First-principles data

formula; space group; case; experiment; theory; resistivity at 300 K [μΩ cm]
ordered Ta0.5Nb0.5C; P-3m1; -; -; DFT (PBEsol); 31.3
ordered Hf0.5Ti0.5B; P4/mmm; lattice parameters set to HfTiC2 values; -; DFT (PBEsol); 7.6
intermetallic TiAgAl2; P4/mmm; -; -; DFT (PBEsol); 12.5
AlB2-type zirconium boride; P6/mmm; 10 GPa; ZrB2 (AlB2-type hexagonal, P6/mmm) at ambient pressure: resistivity = 10 μΩ cm (ceramic, 300 K, four-probe ac resistivity); DFT (PBEsol); 4.2
tantalum titanium carbide Ta3TiC4; Pm-3m; -; -; DFT (PBEsol); 15.0
ordered Ta0.5Nb0.5Mo; P4/mmm; -; -; DFT (PBEsol); 4.5
InTe; Fm-3m; -2% biaxial strain in the (111) plane; -; DFT (PBEsol); 16.9
intermetallic AlNbRu2; P4/mmm; -; -; DFT (PBEsol); 13.3